Q: What does DFT-PBE give for K4As2O7 (P1)?
A: The V/N is 18.2 Å³/atom.

Task: estimate the r2SCAN+rVV10 result for Ba2CuO2Br (R-3m).
Answer: density ρ 4.85 g/cm3, formation energy with respect to competing phases -6 meV per atom and cohesion energy 4.90 eV per atom

Task: estimate the DFT-PBE result for Hf5Ga3 (P63/mcm).
Answer: V/N 19.8 Å³/atom
Experimentally, Hf5Ga3 (P63/mcm) has a volume of 19.48 Å³/atom (diffraction).

Q: What does DFT-PBE give for LiP (P2₁/c)?
A: The V/N is 15.7 Å³/atom.
In the lab, it shows a volume of 15.58 Å³/atom (diffraction).

Q: What does r2SCAN+rVV10 give for Li2PrSb2 (P-3m1)?
A: The V/N is 27.0 Å³/atom.

Q: What does DFT-PBEsol give for Li₃EuBi₂ (P-3m1)?
A: The f → unoccupied band transition energy within Hubbard-I is 0.6 eV.

Task: estimate the r2SCAN+D4 result for ordered Y₂Te₁.₅Se₁.₅ (R3m).
Answer: V/N 31.4 Å³/atom

Task: estimate the r2SCAN+U+rVV10 result for Co₄O₅ (P-1).
Answer: V/N 10.8 Å³/atom

Q: What does DFT (r2SCAN) give for AgPdF₃ (R-3c)?
A: The V/N is 13.9 Å³/atom.

Q: What does r2SCAN+U give for Li₂AlCrO₄ (Pc)?
A: The density ρ is 3.83 g/cm3.

Task: estimate the DFT (r2SCAN) result for RhZrNb₂S₆ (P6₃22).
Answer: density ρ 5.23 g/cm3, formation energy with respect to competing phases 54 meV per atom, cohesion energy 5.46 eV per atom and density of states at the Fermi energy 0.43 per eV per atom

Task: estimate the r2SCAN+U result for NaMnCrO₄ (P4₁22).
Answer: magnetic moment per atom 0.86 μ_B/atom

Task: estimate the DFT (r2SCAN) result for Na₅(CN)(CN₂)₂ (I4mm).
Answer: density ρ 2.15 g/cm3, formation energy with respect to competing phases 22 meV per atom and cohesion energy 4.55 eV per atom

Task: estimate the hybrid DFT (HSE06) result for Cu₂SiS₃ (Cmc2₁).
Answer: calculated energy gap 2.50 eV
In experiments on Cu2SiS3 (Cc), the band gap is 2.56 eV (powder).

Q: What does r2SCAN+rVV10 give for (NO₂)IrF₆ (P2/m)?
A: The density ρ is 4.71 g/cm3, the formation energy with respect to competing phases is -51 meV per atom and the cohesion energy is 3.61 eV per atom.

Task: estimate the DFT (r2SCAN) result for MgRhIn₂ (Cmcm).
Answer: B0 84 GPa

Task: estimate the DFT-PBE result for L10 CoNi.
Answer: maximum local magnetic moment 1.76 μ_B, saturation magnetization 1.26 T, magnitude of the spin polarisation P at the Fermi energy 71 % and energy of the lowest non-ferromagnetic order relative to the ferromagnetic state 74 meV per magnetic atom
In the lab, CoNi (alloy, Fm-3m) shows a saturation moment per atom of 1.235 μB (magnetic induction). In the lab, CoNi (Fm-3m) shows an ordered moment of 1.8 μB (for Co, neutron diffraction).

Task: estimate the DFT (r2SCAN) result for famatinite (Cu₃SbS₄).
Answer: magnetic moment per atom 0.00 μ_B/atom

Q: What does DFT (r2SCAN) give for Ta₃MoB₈ (Fmmm)?
A: The V/N is 9.0 Å³/atom.

Task: estimate the r2SCAN+U+rVV10 result for RbCoCl3 (Pm-3m).
Answer: magnetic moment per atom 0.00 μ_B/atom

Q: What does DFT (r2SCAN) give for LaPt₃Ge₂ (P6/mmm)?
A: The density ρ is 12.78 g/cm3, the formation energy with respect to competing phases is 179 meV per atom and the density of states at the Fermi energy is 0.73 per eV per atom.

Task: estimate the DFT (r2SCAN) result for Cs3MnBr5 (Cmcm).
Answer: maximum local magnetic moment 4.41 μ_B, saturation magnetization 0.00 T and energy of the lowest non-ferromagnetic order relative to the ferromagnetic state -41 meV per magnetic atom

Task: estimate the PBEsol+DMFT at 600 K with a fixed double counting, paramagnetic result for Rh3Te2 (Cmcm) (double counting: fixed, kelvin: 600).
Answer: calculated paramagnetic-phase band gap from dynamical mean-field theory 0.0 eV, mass enhancement m*/m from DFT+DMFT 1.2, DMFT electronic specific heat coefficient per formula unit 8.4 mJ/(mol K²), maximum persistent local moment μ_loc (one Cartesian component, paramagnetic DMFT) 0.1 μ_B and highest DMFT-calculated instantaneous local moment along the quantization axis 1.18 μ_B

Task: estimate the r2SCAN+rVV10 result for CoNiPt₂ (P4/mmm).
Answer: V/N 13.2 Å³/atom